Calculated properties

1. Mg6TiO8 [#225], antimony-on-magnesium substitution (Sb(Mg)), site fraction 1/24: r2SCAN largest on-site spin moment 0.295 Bohr magnetons
2. CuC2NH2Br, tellurium-on-bromine substitution (Te(Br)) in a sheet, Te doping level: 16.7%: HSE06 (remark: doubtful) calculated max. energy gap near EF 0.945 eV
3. CaCuO2 [#65]: PBEsol density of electronic states g(E) within roughly 0.4 eV on either side of the Fermi level 0.337 states/eV per atom
4. CdSbO2F [#11], nanosheet, layer number N = 1: r2SCAN+D3(BJ) conduction band minimum below the vacuum level 3.5 eV
5. TiNi4Al5 [#123], (101)-oriented surface, slab thickness = 11.2 Å: r2SCAN surface formation energy 2.4 J/m^2
6. Al2SiS [I-42d]: PBEsol hole conductivity effective mass (directional harmonic mean) 0.584 mₑ, GH 33.15 GPa, E_VRH 85.73 GPa, elastic constant C11 95.68 GPa, elastic constant C12 58.28 GPa
7. TiVO4 [P21/m], (001) surface, 17.9 Å film: HSE06 surface formation energy 0.8 J/m^2
8. Ni4Cu3Zn [I4/mmm], (100) surface, 9.9 Å film: HSE06 (remark: doubtful) density of electronic states g(E) within roughly 0.2 eV on either side of the Fermi level 0.309 states/eV per atom
9. WSi4C5 [#160], gallium-on-silicon substitution (Ga(Si)) (site 4 of 4), site fraction 1/16: r2SCAN+SOC (remark: doubtful: the cells may differ in a second way, such as a distortion that only some of them made, so their differences needn't come from the stated change) density of electronic states g(E) within roughly 0.4 eV on either side of the Fermi level 0.191 states/eV per atom
10. NbW3Se6Te2 [#156], neutral niobium-on-tellurium antisite defect (Nb(Te)) (site 1 of 2), 36-atom supercell, referenced to the pure elements: LDA (remark: doubtful: it includes the strain energy of another functional's geometry) defect formation energy 3.0 eV
11. Ta2Mo4C5 [#1]: r2SCAN enthalpy of formation -0.3 eV per atom
12. LaPd2Au [Pmma], Ba substituting for La, 1 in 8: r2SCAN density of electronic states g(E) within roughly 0.4 eV on either side of the Fermi level 0.346 states/eV per atom
13. Mg4LaGa3 [#123], neutral missing gallium atom (v(Ga)) (9-fold site), 32-atom supercell, referenced to the pure elements: vdW-DF-C09 (remark: doubtful: it includes the strain energy of another functional's geometry) defect formation energy 1.9 eV
14. MgNi2Al [#123], (110)-oriented surface, slab thickness = 8.1 Å: mBEEF density of electronic states g(E) within roughly 0.2 eV on either side of the Fermi level 0.584 states/eV per atom
15. thallic fluoride [#62]: PBEsol average volume per atom 13 Å3/atom [experiment: volume = 12.25 Å³/atom (diffraction)]
16. CdCN2 [R-3m], (10-10) surface, 6.1 Å film: HISS calculated Eg (direct) 2.068 eV
17. Sc3NiIn2 [#123]: WC (remark: doubtful: a missing or small moment may come from starting with too little spin, or none) magnetization M 0.0 μB per atom
18. Cu2RhSe4 [#10], (001)-oriented surface, slab thickness = 11.4 Å: PBEsol surface formation energy 0.6 J/m^2
19. ThSnI6 [#163], zirconium-on-thorium substitution (Zr(Th)), site fraction 1/4: PBEsol ΔE_sub 1.4 eV
20. HfZrTi2S8, tin-on-titanium substitution (Sn(Ti)) in a sheet, site fraction 1/6: optB88-vdW (remark: doubtful: it includes the strain energy of another functional's geometry) ΔE_sub 3.9 eV
21. Pd5Cu2Sb [#69], zinc-on-copper substitution (Zn(Cu)), site fraction 1/8: r2SCAN lattice constant a 9.216 angstrom, lattice constant b 9.242 angstrom, c-axis lattice parameter 11.37 angstrom, average distance from the dopant site to its 9 nearest neighbors 2.562 angstrom, volumetric strain based on volume per atom 0.317 %
22. W3Mo2Ni [Amm2], (110) surface, 7.8 Å film: r2SCAN workfunction 4.3 eV
23. CaO2, (001) film, about 14 Å thick, with Mg for the outermost Ca: HLE16 calculated VBM–CBM gap 2.2 eV
24. Ni2In3 [#164], antimony-on-nickel substitution (Sb(Ni)), site fraction 1/12: LDA density of electronic states g(E) within roughly 0.4 eV on either side of the Fermi level 0.326 states/eV per atom